Simulation summary

Experimentally, ZrSrO3 (Pnma) has a volume of 13.79 Å³/atom (diffraction). When ZrSrO3 in P6_3/mmc, #194 is calculated with MACE-MPA-0 (machine-learned potential), the volume per atom is 15 Å³ per atom.

We ran OFR2 on BeMgCd2S2Se2 in Pm, #6 and found that its volume per atom is 23 Å³ per atom.

We ran DFT-PBEsol on Cu3BaB2 in P6/mmm, #191 and found that its volume per atom is 13 Å³ per atom.

When Ag2HgSnSTe3 in Cm (at 4 GPa) is calculated with DFT (LDA), the volume per atom is 27 Å³ per atom.

We ran MS1 on Mn2Ni3Ag in P4/mmm and found that its volume per atom is 13 Å³ per atom.

We ran DFT-r2SCAN on Ga6N2PAs3 in P3m1, #156 and found that its volume per atom is 18 Å³ per atom.

When Ir3Si in P4/mmm is calculated with DFT-r2SCAN, the volume per atom is 14 Å³ per atom.

When Al2BAs3 in P3m1, #156 (under uniaxial strain of -1% in the [0001] direction) is calculated with DFT-PBEsol, the volume per atom is 20 Å³ per atom.

When Mo3S2SeTe3 in Cm, #8 (2 GPa) is calculated with r2SCAN+D3(BJ), the volume per atom is 21 Å³ per atom.

We ran PET-MAD-S 1.6 (machine-learned potential) on RbHS in P21/m (-0.75% biaxial strain in the (010) plane) and found that its volume per atom is 26 Å³ per atom.

We ran MACE-MPA-0 (machine-learned potential) on Ta2K3PO9 in P-3m1, #164 and found that its volume per atom is 12 Å³ per atom.

When MoHf3C2Si2 in P3m1, #156 is calculated with SCAN+rVV10, the volume per atom is 14 Å³ per atom.